BLYP gives Na2LiAg3C6 in R32 a volume of 22 Å³/atom.
HSE12s+SOC gives LuCuGe in P63/mmc, hexagonal a volume of 18 Å³/atom.
r2SCAN+D4 predicts that In4AlPAs4 in Imm2, orthorhombic (+3% uniaxial strain along [100]) has a volume of 27 Å³/atom.
HSEsol predicts that LaAgIn5 in P4/mmm has a volume of 25 Å³/atom.
HSE06 gives Cd2Zn3Se3Te2 in R3m a volume of 28 Å³/atom.
r2SCAN predicts that CsCl-type RuSi in Pm-3m, cubic (-1.2% uniaxial strain along [111]) has a volume of 12 Å³/atom.
MACE-MPA-0 (machine-learned potential) gives InGaS2Se in Cm, monoclinic a volume of 27 Å³/atom.
PET-OMAD-S+D3(BJ) (machine-learned potential) predicts that Na2ZnSnS4 in I-42m, tetragonal has a volume of 24 Å³/atom.
SevenNet-l3i5 (machine-learned potential) predicts that ZrRh2Ni in P4/mmm, tetragonal has a volume of 15 Å³/atom.
r2SCAN predicts that ScPt2Cu in I4/mmm, tetragonal has a volume of 15 Å³/atom.
PET-MAD-S 1.6 (machine-learned potential) predicts that KRbI2BrCl in P1, triclinic has a volume of 41 Å³/atom.
LDA predicts that AgInSn in I4mm has a volume of 22 Å³/atom.
SevenNet-0 (machine-learned potential) gives MnRh2Al3 in P4/mmm a volume of 13 Å³/atom.
PBEsol predicts that CsNa2BiF6 in R3, rhombohedral has a volume of 17 Å³/atom.
PET-MAD-S 1.6 (machine-learned potential) predicts that CsRbPb2F6 in Pm, monoclinic has a volume of 24 Å³/atom.
LDA gives RbAlTe2 in C2/c, monoclinic a volume of 36 Å³/atom.
HSE06 gives SrBeSbH in P3m1, trigonal (-3% uniaxial strain along [0001]) a volume of 19 Å³/atom.
PET-OMAD-S (machine-learned potential) gives Zn5Se2Te3 in I-4m2, tetragonal a volume of 26 Å³/atom.
Stillinger-Weber (force field) predicts that Cd4S3Se in P-4m2, tetragonal has a volume of 26 Å³/atom.
In the lab, CuSbS2 (Pnma) shows a volume of 20.69 Å³/atom (diffraction). r2SCAN+rVV10 predicts that chalcostibite CuSbS2 has a volume of 21 Å³/atom.
Experimentally, Si3N4 (P63/m) has a volume of 10.39 Å³/atom (200 K, diffraction). TM gives β-Si3N4 in P63/m a volume of 10 Å³/atom.
rSCAN gives Cu2InAlSe4 in I-4, tetragonal a volume of 23 Å³/atom.
r2SCAN predicts that SiSn in R-3m, rhombohedral (+1% uniaxial strain along [0001]) has a volume of 27 Å³/atom.
r2SCAN predicts that SrRuGa3 in I4mm has a volume of 20 Å³/atom.
r2SCAN predicts that NiCu5 in P2/m, monoclinic has a volume of 11 Å³/atom.
r2SCAN gives W2Ru3Al3 in Amm2, orthorhombic a volume of 14 Å³/atom.
OFR2 gives AgScZr2 in Pmm2, orthorhombic a volume of 21 Å³/atom.
rVV10 predicts that ZrPt2SSe5 in P3m1, trigonal (+0.75% uniaxial strain along [0001]) has a volume of 23 Å³/atom.
HSE06 gives MoSe2 in Pa-3, cubic a volume of 21 Å³/atom.
HSE06 predicts that Mn2RhGe in P4/mmm, tetragonal has a volume of 15 Å³/atom.
rev-vdW-DF2 predicts that V2GeSn in Pmm2 has a volume of 20 Å³/atom.
LDA gives MgHgZn2Te4 in R3m, rhombohedral a volume of 30 Å³/atom.